DFT results

Q: What does PBEsol give for strontium titanium zirconium oxide (Sr₂TiZrO₆) [Fm-3m]?
A: The density ρ is 5.275 g/cm³, the nearest-neighbor distance averaged over all atoms is 2.137 Å, the lattice parameter a is 8.024 Å and the average distance from the Zr site to its 6 nearest neighbors is 2.065 Å.

Q: What does PBEsol give for K₂O₆BrCl [Cm]?
A: The density ρ is 2.924 g/cm³, the nearest-neighbor distance averaged over all atoms is 1.837 Å, the lattice parameter a is 6.507 Å, the cell length b is 5.836 Å, the unit-cell parameter c is 8.756 Å and the angle between the a and c axes of the conventional cell is 98.54 degrees.

Task: estimate the PBE result for intermetallic Co₂FeMg [Fm-3m].
Answer: density ρ 6.705 g/cm³, nearest-neighbor distance averaged over all atoms 2.516 Å, lattice parameter a 5.811 Å and average distance from the Mg site to its 8 nearest neighbors 2.516 Å

Q: What does PBEsol give for HfRuTi2O8 [C2/m]?
A: The density ρ is 6.399 g/cm³, the nearest-neighbor distance averaged over all atoms is 1.966 Å, the lattice parameter a is 9.313 Å, the cell length b is 6.010 Å, the unit-cell parameter c is 4.667 Å and the angle between the a and c axes of the conventional cell is 90.51 degrees.

Task: estimate the PBE result for intermetallic CoPt₂Al₂ [Imm2].
Answer: density ρ 11.89 g/cm³, nearest-neighbor distance averaged over all atoms 2.491 Å, lattice parameter a 2.784 Å, cell length b 3.720 Å, unit-cell parameter c 13.57 Å and average distance from the Pt site to its 12 nearest neighbors 2.771 Å

Q: What does r2SCAN give for In3NP2 [P3m1]?
A: The density ρ is 5.246 g/cm³, the nearest-neighbor distance averaged over all atoms is 2.362 Å, the lattice parameter a is 3.963 Å, the unit-cell parameter c is 9.782 Å and the average distance from the P site to its 4 nearest neighbors is 2.503 Å.

Q: What does PBEsol give for Ga2O3 [Ia-3]?
A: The density ρ is 6.214 g/cm³, the nearest-neighbor distance averaged over all atoms is 1.945 Å, the lattice parameter a is 9.289 Å and the average distance from the Ga site to its 6 nearest neighbors is 2.002 Å.
In the lab, Ga2O3 (Ia-3) shows a = 9.255 Å (film, X-ray diffraction). In the lab, Ga2O3 (α, R-3c) shows a density of 6.44 g/cm³ (X-ray density).

Q: What does r2SCAN give for HfGeSi₂O₈ [P222₁]?
A: The density ρ is 5.833 g/cm³, the nearest-neighbor distance averaged over all atoms is 1.807 Å, the lattice parameter a is 5.162 Å, the cell length b is 9.308 Å and the unit-cell parameter c is 5.158 Å.

Q: What does PBE give for hafnium niobium carbide (HfNbC₂) [Imma]?
A: The density ρ is 10.35 g/cm³, the nearest-neighbor distance averaged over all atoms is 2.268 Å, the lattice parameter a is 6.443 Å, the cell length b is 9.122 Å and the unit-cell parameter c is 6.451 Å.

Task: estimate the r2SCAN result for gallium indium phosphide (GaIn₃P₄) [Cm].
Answer: density ρ 4.601 g/cm³, nearest-neighbor distance averaged over all atoms 2.458 Å, lattice parameter a 13.58 Å, cell length b 4.089 Å, unit-cell parameter c 7.100 Å and angle between the a and c axes of the conventional cell 99.91 degrees

Task: estimate the PBE+D3(BJ) result for Ga₂SeS [P-6m2] (remark: doubtful).
Answer: density ρ 4.538 g/cm³ and unit-cell parameter c 15.61 Å

Task: estimate the PBE result for intermetallic TaNb₃Bi₄ [Pmm2].
Answer: density ρ 11.55 g/cm³, nearest-neighbor distance averaged over all atoms 2.888 Å, lattice parameter a 3.838 Å, cell length b 3.858 Å, unit-cell parameter c 12.57 Å and average distance from the Bi site to its 6 nearest neighbors 2.893 Å

Task: estimate the PBEsol result for 15R-SiC [R3m].
Answer: density ρ 3.086 g/cm³, nearest-neighbor distance averaged over all atoms 1.818 Å, lattice parameter a 2.924 Å, unit-cell parameter c 43.72 Å and average distance from the C site to its 4 nearest neighbors 1.790 Å
Experimentally, SiC (R3m) has a density of 3.21 g/cm³ (15R) and a = 3.073, c = 37.7 Å (15R).

Task: estimate the PBE+D3(BJ) result for Hf2Se3Te [Cm] (P3m1 order).
Answer: density ρ 7.897 g/cm³ and nearest-neighbor distance averaged over all atoms 2.700 Å

Task: estimate the PBE+D3(BJ) result for Al4TeSe2S [P3m1].
Answer: density ρ 3.514 g/cm³, nearest-neighbor distance averaged over all atoms 2.472 Å, lattice parameter a 3.770 Å, unit-cell parameter c 16.34 Å and average distance from the Al site to its 4 nearest neighbors 2.498 Å

Task: estimate the PBEsol result for tantalum tin silicide (TaSnSi) [P3₂12].
Answer: density ρ 10.49 g/cm³, nearest-neighbor distance averaged over all atoms 2.735 Å, lattice parameter a 5.076 Å, unit-cell parameter c 6.974 Å and average distance from the Sn site to its 10 nearest neighbors 2.862 Å

Q: What does PBE give for intermetallic CrFe₃ [P4/mmm] (remark: doubtful)?
A: The density ρ is 7.958 g/cm³, the nearest-neighbor distance averaged over all atoms is 2.461 Å, the lattice parameter a is 3.943 Å, the unit-cell parameter c is 2.946 Å and the average distance from the Cr site to its 8 nearest neighbors is 2.461 Å.

Q: What does PBEsol give for Hf₂CN [P4/mmm]?
A: The density ρ is 13.52 g/cm³, the nearest-neighbor distance averaged over all atoms is 2.273 Å, the lattice parameter a is 3.217 Å, the unit-cell parameter c is 4.546 Å and the average distance from the Hf site to its 6 nearest neighbors is 2.274 Å.

Task: estimate the rev-vdW-DF2 result for WMo2VTe8 [Pmm2].
Answer: density ρ 7.963 g/cm³, nearest-neighbor distance averaged over all atoms 2.712 Å, lattice parameter a 3.549 Å, cell length b 13.83 Å, unit-cell parameter c 6.150 Å and average distance from the Te site to its 3 nearest neighbors 2.723 Å

Q: What does PBE+D3(BJ) give for In₂SeS [P2/m]?
A: The density ρ is 5.762 g/cm³ and the nearest-neighbor distance averaged over all atoms is 2.585 Å.

Task: estimate the PBE result for nickel chromium oxide (NiCr₂O₄) [Imma].
Answer: density ρ 5.227 g/cm³, nearest-neighbor distance averaged over all atoms 1.972 Å, lattice parameter a 5.873 Å, cell length b 6.090 Å, unit-cell parameter c 8.055 Å and average distance from the Ni site to its 4 nearest neighbors 1.966 Å
In the lab, NiCr2O4 (spinel, Fd-3m) shows a density of 5.27 g/cm³.

Q: What does PBEsol give for Ag2PtH4 [I4/mmm]?
A: The density ρ is 9.417 g/cm³, the nearest-neighbor distance averaged over all atoms is 1.852 Å, the lattice parameter a is 5.092 Å, the unit-cell parameter c is 5.643 Å and the average distance from the Ag site to its 8 nearest neighbors is 2.290 Å.

Q: What does PBE give for pyrite TiO₂?
A: The density ρ is 4.520 g/cm³, the nearest-neighbor distance averaged over all atoms is 2.000 Å, the lattice parameter a is 4.896 Å and the average distance from the Ti site to its 6 nearest neighbors is 2.000 Å.
In experiments on TiO2 (rutile, P42/mnm), the density is 4.25 g/cm³.

Q: What does PBE give for Ge3Sn3N8 [R3]?
A: The density ρ is 6.028 g/cm³, the nearest-neighbor distance averaged over all atoms is 1.910 Å, the lattice parameter a is 10.19 Å, the unit-cell parameter c is 6.312 Å and the average distance from the Sn site to its 4 nearest neighbors is 2.038 Å.

Task: estimate the PBE result for Bi₄SbO₄Br [C2/m].
Answer: density ρ 8.765 g/cm³, nearest-neighbor distance averaged over all atoms 2.518 Å, lattice parameter a 13.45 Å, cell length b 3.985 Å, unit-cell parameter c 8.124 Å and angle between the a and c axes of the conventional cell 106.5 degrees

Task: estimate the r2SCAN result for PtO2 [Fm-3m] (remark: doubtful).
Answer: density ρ 11.98 g/cm³
Experimentally, PtO2 (phase not stated) has a density of 10200 kg/m³, or 10.2 g/cm³ (298 K).

Q: What does PBEsol give for intermetallic FeCoMn₂ [Fm-3m]?
A: The density ρ is 8.599 g/cm³, the nearest-neighbor distance averaged over all atoms is 2.415 Å, the lattice parameter a is 5.578 Å and the average distance from the Mn site to its 8 nearest neighbors is 2.415 Å.

Q: What does PBEsol give for epsilon-VPO₅ [Cc]?
A: The density ρ is 3.280 g/cm³, the nearest-neighbor distance averaged over all atoms is 1.554 Å, the lattice parameter a is 7.230 Å, the cell length b is 7.009 Å, the unit-cell parameter c is 7.257 Å and the angle between the a and c axes of the conventional cell is 116.9 degrees.
Measurements on it find a = 7.266, b = 6.893, c = 7.265 Å (epsilon, monoclinic, powder, X-ray diffraction, on the paper's own axes).

Q: What does PBEsol give for intermetallic Mg₅Ag [R32]?
A: The density ρ is 3.112 g/cm³, the nearest-neighbor distance averaged over all atoms is 3.040 Å, the lattice parameter a is 5.346 Å, the unit-cell parameter c is 14.84 Å and the average distance from the Ag site to its 12 nearest neighbors is 3.060 Å.

Task: estimate the r2SCAN result for PbHfSb2S2 [P4mm].
Answer: density ρ 7.808 g/cm³, nearest-neighbor distance averaged over all atoms 2.703 Å, lattice parameter a 4.052 Å, unit-cell parameter c 8.981 Å and average distance from the Pb site to its 5 nearest neighbors 2.923 Å

Q: What does rev-vdW-DF2 give for GeV2C2Sn [P3m1]?
A: The density ρ is 5.581 g/cm³, the nearest-neighbor distance averaged over all atoms is 2.100 Å, the lattice parameter a is 3.146 Å, the unit-cell parameter c is 11.01 Å and the average distance from the V site to its first coordination shell is 1.938 Å.

Task: estimate the r2SCAN result for Nb₄C₃N [P-6m2].
Answer: density ρ 7.692 g/cm³ and nearest-neighbor distance averaged over all atoms 2.255 Å